First-principles data

beta-BeO (uniaxially strained by -2% along [100]) was studied in r²SCAN-L, where its theoretical smallest direct gap equals 7.733 eV. Experimentally, unstrained BeO (wurtzite, P63mc) has a band gap of 10.5 eV (approximate value). Within GGA-PBEsol, Nb2CoIrPt8 [No. 115] (remark: doubtful) is found to have a spin polarisation near the Fermi level of -29.10 %. Within r²SCAN, Nb2GaC MAX phase [No. 194] is found to have an energy of formation of -0.64 eV per atom. Within r²SCAN, Pt4Ag3 [No. 146] is found to have a density of states within about 0.2 eV of the Fermi level of 0.677 states/eV per atom. Within PET-OMat-S (machine-learned potential), Sn4Ge2S3Te3 [No. 156] (remark: without LO-TO splitting) is found to have a top optical phonon of 218 cm⁻¹. Within N12, TaMoW4 [No. 12] is found to have a density of states within about 0.2 eV of the Fermi level of 0.415 states/eV per atom. VNiGe [P-6m2] (+4.5% shear strain between [0001] and [1-100]) was studied in PET-OMAD-S (machine-learned potential), where its energy relative to the unstrained cell equals 6.804 meV/atom and its shear stress equals 3.876 GPa. Au2ZnSnS4 [No. 121] was studied in GGA-PBEsol, where its energy of formation equals -0.25 eV per atom. In2GaP2As [No. 71] (external pressure of 20 GPa) was studied in TASK, where its reflectance at 589 nm equals 25.61 %, its refractive index at 589 nm equals 2.852, its refractive index at 193 nm equals 1.057 and its extinction coefficient at 193 nm equals 2.486. Within MACE-MPA-0 (machine-learned potential), RuAlO4 [P21/c] is found to have a shear modulus (Hill average) of 80.47 GPa, a Young's modulus (Hill average) of 209.4 GPa, a Poisson's ratio (Hill average) of 0.301, a longitudinal speed of sound in a polycrystal of 7.330 km/s, a transverse speed of sound in a polycrystal of 3.909 km/s and an elastic Debye temperature of 601.6 K. AuIn2 [Pnma] (-3% biaxial strain in the (001) plane) was studied in r²SCAN, where its lattice constant a equals 7.296 Å, its lattice constant b equals 4.049 Å, its lattice constant c equals 9.032 Å, its density equals 10.62 g/cm³, its mean distance to the nearest neighbour equals 2.842 Å and its shortest distance from Au to its first shell of neighbours equals 2.772 Å. In experiments on unstrained AuIn2 (Fm-3m), the density is 10.3 g/cm³. Within GFN1-xTB (tight binding), ZrPd8 [No. 139] (external pressure of 8 GPa) is found to have a volume of 15.7 Å³ per atom. Sn2Pb2SeTe3 [Cmmm] (at 1 GPa) was studied in r²SCAN, where its volume equals 31.7 Å³ per atom. ScBiS3 [No. 161] (biaxially strained by -1% in the (0001) plane) was studied in r²SCAN, where its volume equals 23.8 Å³ per atom. Within HSE, Hg2PoTe [P4/mmm] (+3% uniaxial strain along [110]) (remark: without LO-TO splitting) is found to have a top optical phonon of 104 cm⁻¹. Within GW (G₀W₀@PBE), B1 RbF (uniaxially strained by +2% along [001]) is found to have a theoretical smallest direct gap of 9.105 eV. In experiments on unstrained RbF (Fm-3m), the band gap is 10.3 eV. Sc2Pt11AuIn2 [No. 139] was studied in MGGAC, where its density of states within about 0.4 eV of the Fermi level equals 0.508 states/eV per atom. Within HSE06+SOC, Ba2SrSb2 [No. 164] is found to have a theoretical band gap of 0.62 eV. Sr3As2 [No. 167] was studied in TASK, where its mean electron mass equals 0.29 electron masses. Within rev-vdW-DF2, AlB3N3P [No. 44] (remark: doubtful) is found to have a density of states within about 0.2 eV of the Fermi level of 0.168 states/eV per atom. C2H6Cl5TaTe [No. 36] (external pressure of 2 GPa) was studied in DFT-LDA, where its theoretical band gap equals 1.55 eV. Within GGA-PBEsol, Ti2WP2 [No. 127] is found to have a density of 8.240 g/cm³, a mean distance to the nearest neighbour of 2.469 Å, a lattice constant a of 6.363 Å, a lattice constant c of 3.399 Å and a mean distance from the P site to its first shell of neighbours of 2.462 Å. Li12As2BiP [No. 44] (uniaxially strained by -1.2% along [010]) was studied in r²SCAN, where its mean electron mass equals 0.29 electron masses. RuZrNbN2 [No. 160] was studied in r²SCAN, where its energy of formation equals -0.90 eV per atom.